First-principles data

FePt2Au(110) surface (P4/mmm), 3.9 Å thick film / r2SCAN meta-GGA / net magnetic moment μ 1.1 μ_B/atom
PtNi3(10-10) surface (R-3m), 5.3 Å thick film / r2SCAN meta-GGA / net magnetic moment μ 0.8 μ_B/atom
Fe4Pd4Ni (I4/mmm), (110) surface, 11.4 Å film / HSE06 hybrid DFT (remark: doubtful: the cells may be in different spin or electronic states, so their differences needn't come from the stated change) / net magnetic moment μ 1.7 μ_B/atom
wolframite-type FeMoO4 / r2SCAN meta-GGA / net magnetic moment μ 0.7 μ_B/atom
CuAsF5 (C2/c), two-dimensional crystal, 1L / HLE16 (remark: not the ground state) / net magnetic moment μ 0.1 μ_B/atom
Fe6Co5Ni (P-3m1), (10-10) surface, 3.4 Å film / HSE06 hybrid DFT / net magnetic moment μ 2.5 μ_B/atom
HfTiZr2Co2Si4 (C222) / N12 / net magnetic moment μ 0.2 μ_B/atom
Fe2Hf3Si4(010) surface (C2/m), 5.8 Å thick film / DFT (PBEsol) / net magnetic moment μ 0.2 μ_B/atom
VO2(100) surface (I4/m), 5.0 Å thick film / HSE03 / net magnetic moment μ 0.3 μ_B/atom
CsCl-type ScCo(110) surface, 13.0 Å thick film / HSE06 hybrid DFT / net magnetic moment μ 0.3 μ_B/atom
Co3Pd (Pm-3m), (111) surface, 4.1 Å film / PBEsol+SOC / net magnetic moment μ 1.4 μ_B/atom
CoPdNi2 (P-6m2) / r2SCAN meta-GGA / net magnetic moment μ 0.9 μ_B/atom
Ti4Nb4Mo4CoCu3 (P-43m) / HSE06 hybrid DFT / net magnetic moment μ 0.1 μ_B/atom
MnAg3Se4(100) surface (I-42m), 8.8 Å thick film / AM05 / net magnetic moment μ 0.3 μ_B/atom
M-type GdTaO4(010) surface, 5.5 Å thick film / r2SCAN meta-GGA / net magnetic moment μ 1.2 μ_B/atom
WNi4 (C2/m) / HISS (remark: doubtful: it relaxed to a cell whose proportions differ from the given one's by over 8%) / net magnetic moment μ 0.7 μ_B/atom
Fe2ZnAl (I-4m2) / DFT (PBEsol) / net magnetic moment μ 1.0 μ_B/atom
Ba2VO4 (Fmmm) / HSE06 hybrid DFT / net magnetic moment μ 0.1 μ_B/atom
SrFe2ZrO6 (Pmn2_1) / HSE06 hybrid DFT (remark: not the ground state) / net magnetic moment μ 1.0 μ_B/atom
Mg2ZnCoF8 (P-1) / DFT-LDA / net magnetic moment μ 0.2 μ_B/atom
Mn3Ru2CoAs3(010) surface (Amm2), 16.5 Å thick film / r2SCAN meta-GGA / net magnetic moment μ 1.5 μ_B/atom
ScMnCo2C (P4/mmm) / SCAN+rVV10 / net magnetic moment μ 0.6 μ_B/atom
UAsS (P4/nmm) / r2SCAN meta-GGA / net magnetic moment μ 0.9 μ_B/atom; vs experiment: saturation moment per atom 0.39 μB (4.2 K, spontaneous moment from easy-axis magnetisation)
ScCr2Te4(001) surface (C2/m), 12.2 Å thick film / HSE06 hybrid DFT / net magnetic moment μ 1.0 μ_B/atom